SnSi2CGe2 (I-4m2), (100)-oriented surface, 5.5 Å thin film / WC (remark: doubtful) / DOS within ~0.2 eV of E_F 0.482 states/eV per atom
zinc-blende CdTe (F-43m), (110) surface, 11.5 Å film / revPBE+D3 / electron affinity χ 3.65 eV [experiment: CdTe (zinc blende, F-43m): electron affinity 4.3 eV]
KMgSb (P4/nmm) / DFT-LDA / average volume per atom 29.9 Å³/atom [experiment: volume 31.65 Å³/atom (diffraction)]
rutile (TiO2) / DFT (PBE) / average volume per atom 10.7 Å³/atom [experiment: volume 10.41 Å³/atom (diffraction)]
MgCdZn2O4 (P3m1) / MACE-MPA-0 (machine-learned potential) / wavenumber of the lowest-lying optical phonon at the Brillouin zone centre (negative if imaginary) 48.75 cm⁻¹
Fe4SbAs (P4mm), Sb_As×, 24-atom supercell, referenced to the pure elements / MACE-MPA-0 (machine-learned potential) / E_form 0.10 eV
Na2Ag2SeTe (P4mm) / DFT (PBE) / average volume per atom 24.1 Å³/atom
layered perovskite K2NiF4, Mg_Ni, sublattice concentration 1/4 / DFT (PBE) / total spin magnetic moment of the cell 2 Bohr magnetons / max. atomic spin moment m_s 1.642 Bohr magnetons
Zr2CN (R-3m), Hf_Zr, sublattice concentration 1/14 / DFT (PBEsol) / lattice parameter a 3.260 Å / unit-cell parameter c 15.99 Å / mean dopant–neighbour distance over the 6 closest atoms 2.284 Å / change in average atomic volume -0.293 %
CaMgTe2 (P3m1), (11-20)-oriented surface, 7.1 Å thin film / DFT (PBEsol) / E_vac − E_VBM 5.29 eV
TiSb2 (I4/mcm), (101)-oriented surface, 4.3 Å thin film / r²SCAN+SOC / DOS within ~0.2 eV of E_F 0.859 states/eV per atom
NiSi2 (Fm-3m), (110) surface, 9.5 Å film / vdW-DF2 (remark: doubtful: it includes the strain energy of another functional's geometry) / γ_surf 0.60 J m⁻²
TaWGe2Si2, (100) film, film thickness ~8 Å, plane indexed on the ordered lattice, Pt replacing the outermost Ge atoms / PW91 / calculated E_g 0.00 eV
SiGe2N4 (P21/m), neutral N vacancy (site 4 of 4), 28-atom cell / DFT (PBEsol) (remark: doubtful: the moment doesn't fit the electron count, so bands are partly filled on this k-mesh) / total spin magnetic moment of the cell 0.701 Bohr magnetons / max. atomic spin moment m_s 0.065 Bohr magnetons
In2SbBi (R3m), V_Bi×, biaxially strained by +0.8% in the (0001) plane ({111} in cubic notation), cell of 28 atoms / DFT (PBE) / calculated E_LUMO − E_HOMO 0.000 eV
HfO2 (P42/nmc), (100) surface, 14.1 Å film / HSE06@PBE / calculated E_g 5.38 eV [experiment: bulk HfO2 (monoclinic, P21/c): band gap 6.0 eV (approximate)]
Mg3STe2 (P3m1), (11-20)-oriented surface, 6.5 Å thin film / HSE06@PBE / calculated lowest direct band-gap energy E_dir 3.189 eV
delta-Ga2O3 / WC (remark: doubtful: it includes the strain energy of another functional's geometry) / ΔH_f -1.90 eV/atom [experiment: Ga2O3 (C2/m): formation enthalpy -1080 kJ/mol (298 K)]
TiNbGe4 (F222) / DFT (PBE) / lattice parameter a 5.053 Å / unit-cell parameter b 8.700 Å / unit-cell parameter c 8.886 Å / mass per unit volume 7.333 g/cc / mean nearest-neighbour distance 2.650 Å / minimum distance between any two atoms 2.643 Å
ZrSnS2Se2 (P2/m), sheet, 1 ML / DFT-LDA / E_vac − E_F 6.29 eV
Y2Hf2ZrTi3 (Fmm2) / PET-OMat-S (machine-learned potential) / average volume per atom 22.9 Å³/atom
Sc2InGaO6 (R3), Ga_Sc× (site 1 of 2), 40-atom supercell, referenced to the pure elements / DFT (PBEsol) / E_form 4.37 eV
TiNiSi2 (Pmn21), (100) surface, 3.8 Å film / DFT (PBE) / E_vac − E_F 4.52 eV
CoNiCu (P3m1), (11-20)-oriented surface, 5.0 Å thin film / DFT (PBE) / E_vac − E_F 4.40 eV
MgMn3Te4 (P-4m2) / DFT (PBE) / calculated largest energy gap near the Fermi level 1.562 eV / calculated E_LUMO − E_HOMO 1.562 eV
wurtzite CdS (P63mc) / DFT (PBEsol) / calculated E_g 1.09 eV [experiment: band gap 2.42 eV (wurtzite, at Γ)]
w-AlN, (11-20)-oriented surface, 7.8 Å thin film / DFT (PBE) / electron affinity χ 2.98 eV [experiment: AlN (P63mc): electron affinity 1.9 eV]
Ga3B4As7 (Cm), V_As× (site 5 of 7), 42-atom supercell / DFT (PBEsol) / mean radial shift ⟨Δr⟩ of the defect's first neighbours (negative if inward) -0.372 Å / maximum displacement of a host atom from its unrelaxed position 0.526 Å
NbMo2 (P-3m1), Sn_Nb, +2.4% biaxial strain in the (0001) plane (cubic {111}), 11.1% Sn substitution / DFT-LDA / DOS within ~0.4 eV of E_F 0.635 states/eV per atom
Li2MgMn3O8 (R-3m) / r2SCAN meta-GGA / max. atomic spin moment m_s 2.573 Bohr magnetons [experiment: Li2MgMn3O8 (cation-ordered cubic spinel, P4332): ordered moment 3 μB (powder, for Mn, 1.8 K, SQUID magnetisation isotherm up to 7 T)]
Zn3SSe2 (P6_3mc), V_Zn× (next to 4 Se), 36-atom supercell, referenced to the pure elements / PET-OMat-S (machine-learned potential) / E_form 2.89 eV
Hf3CN2 (P-3m1) / DFT (PBE) / lattice parameter a 3.241 Å / unit-cell parameter c 7.903 Å